Simulation summary

Formula	Space group	Case	measured	Method	Remark	Result
Co1 Ni2 Sn4(001) slab	No. 12	15.0 Å film	-	HSE06	-	density of electronic states g(E) within roughly 0.2 eV on either side of the Fermi level 0.328 states/eV per atom
Mg2 Rh2 Sr1(100) slab	No. 127	11.6 Å film	-	optB88-vdW	doubtful: it includes the strain energy of another functional's geometry	surface energy per unit area 1.61 J m⁻²
Cs2 La1 Lu1 S4	No. 164	neutral interstitial H, 32-atom cell, from the pure elements	-	r2SCAN	-	formation enthalpy 1.81 eV
Ag1 Ga9 Y2	No. 123	neutral interstitial H, 24-atom cell	-	HSE06	-	density of electronic states g(E) within roughly 0.4 eV on either side of the Fermi level 0.266 states/eV per atom
Mo1 Nb2 S8 Ta1	No. 8	neutral Ta self-interstitial, 24-atom cell	-	vdW-DF2	doubtful: the cells may differ in a second way, such as a distortion that only some of them made, so their differences needn't come from the stated change	density of electronic states g(E) within roughly 0.4 eV on either side of the Fermi level 0.431 states/eV per atom
Al3 Ca2 Pt1	No. 166	neutral interstitial C, 24-atom cell	-	r2SCAN	-	density of electronic states g(E) within roughly 0.4 eV on either side of the Fermi level 0.407 states/eV per atom
Ag5 Se4 Sr1	No. 71	neutral vacant Ag site (4-fold site), 30-atom cell	-	PBEsol	-	density of electronic states g(E) within roughly 0.4 eV on either side of the Fermi level 0.428 states/eV per atom
ordered HfS$_{0.5}$Se$_{1.5}$	No. 156	Zr substituting for Hf (next to 6 Se), 1 in 8	undoped HfS0.5Se1.5 (alloy, P-3m1): band gap = 1.35 eV (300 K, optical absorption edge)	r2SCAN	-	computed largest E$_{g}$ near the Fermi energy 0.741 eV; computed electronic gap between occupied and empty levels 0.741 eV